Simulation summary

Compound; Space group; System; Functional; Volume [Å³ per atom]; measured
chalcostibite copper antimony disulfide; -; biaxial ε_∥ = -0.8%, (001) plane; MACE-MPA-0+D3(BJ) (machine-learned potential); 20.0; unstrained CuSbS2 (Pnma): volume 20.70 Å³/atom (diffraction)
HfSc₃N₄; Pm3̄m, No. 221; +3% [001] uniaxial strain; RPBE; 11.9; -
CsTlBrF₂; Imm2, No. 44; -; DFT-PBE; 29.4; -
Al₃ScN₄; P4̄3m, No. 215; -; SevenNet-l3i5 (machine-learned potential); 11.6; -
Y₃Ti₂AlO₉; P3̄m1, No. 164; -; DFT-PBE; 11.3; -
Zr₃Ag₃Hg₂; Pmm2, No. 25; at a pressure of 2 GPa; PET-MAD-S 1.6 (machine-learned potential); 19.8; -
Hf₃ZrMo₈; R3m, No. 160; biaxial ε_∥ = +0.8%, (0001) plane; DFT-PBEsol; 17.7; -
FeCoNi₂; Pmma, No. 51; -; DFT-PBEsol; 10.6; -
ZrGeTe₄; Cmc2₁, No. 36; -2.4% [001] uniaxial strain; PET-MAD-S 1.6+D3(BJ) (machine-learned potential); 29.3; unstrained ZrGeTe4 (Cmc21): volume 29.04 Å³/atom (150 K, diffraction)
Fe₂CoNi; P4/mmm, No. 123; -; MEAM (force field); 11.6; -
HfTi₃Si₂Ge₂; Pm, No. 6; at a pressure of 6 GPa; MACE-MPA-0 (machine-learned potential); 15.4; -
B32 LiIn; -; -; DFT (LDA); 18.8; volume 19.53 Å³/atom (diffraction)
w-boron nitride; -; -2% [112̄0] uniaxial strain; DFT-PBEsol; 5.8; unstrained BN (F-43m): volume 5.91 Å³/atom (diffraction)
cubic perovskite PbSnO3; Pm-3m; at 5 GPa; DFT (LDA); 12.8; PbSnO3 (Fd-3m) at ambient pressure: volume 15.39 Å³/atom (diffraction)
Ti₂AlSn; P6₃/mmc, No. 194; -; DFT-PBEsol; 18.0; -
LuCo4P2; P42/mnm; -; SevenNet-l3i5 (machine-learned potential); 12.4; -
Fe₂NF; R3m, No. 160; -; DFT-PBEsol; 10.8; -
hcp technetium; P6₃/mmc, No. 194; -; SCAN; 14.1; volume 14.30 Å³/atom (diffraction)
LiBiTeO₆; Imma, No. 74; -; DFT-r2SCAN; 15.4; -
CoPt2NiSi4; Pm; -; DFT-PBE; 13.6; -
Zr2SSe3; P-3m1; -; r2SCAN+D3(BJ); 24.9; -
Nd₂HgSnO₆; P4/mmm, No. 123; -; MACE-MPA-0 (machine-learned potential); 14.8; -
Ti3MoSi3Ge; Pm; -1% uniaxial strain along [100]; PET-MAD-S 1.6 (machine-learned potential); 15.1; -
nickel bismuthide; Fm3̄m, No. 225; -; DFT-PBEsol; 19.3; -
HgZnTe₂; P4̄m2, No. 115; -2.25% [110] uniaxial strain; DFT-PBEsol; 31.0; -
PdCoGaAl; P4mm, No. 99; -; SevenNet-l3i5 (machine-learned potential); 13.4; -
tin; Imma, No. 74; biaxial ε_∥ = -4.5%, (001) plane; DFT (LDA); 25.2; unstrained Sn (I41/amd): volume 27.06 Å³/atom (298 K, diffraction)
manganese phosphorus triselenide; R3̄, No. 148; -; rev-vdW-DF2; 22.9; -
B2 LuMg; Pm3̄m, No. 221; -; PET-MAD-S 1.6 (machine-learned potential); 25.5; volume 25.89 Å³/atom (diffraction)
Pb₂FeNbO₆; P4/mmm, No. 123; -; MACE-MPA-0 (machine-learned potential); 13.4; -
bcc indium; -; -; SevenNet-0 (machine-learned potential); 27.8; In (I4/mmm): volume 26.14 Å³/atom (diffraction)
Hf₂ZrGeO₈; P2, No. 3; -; PET-OMat-S (machine-learned potential); 13.4; -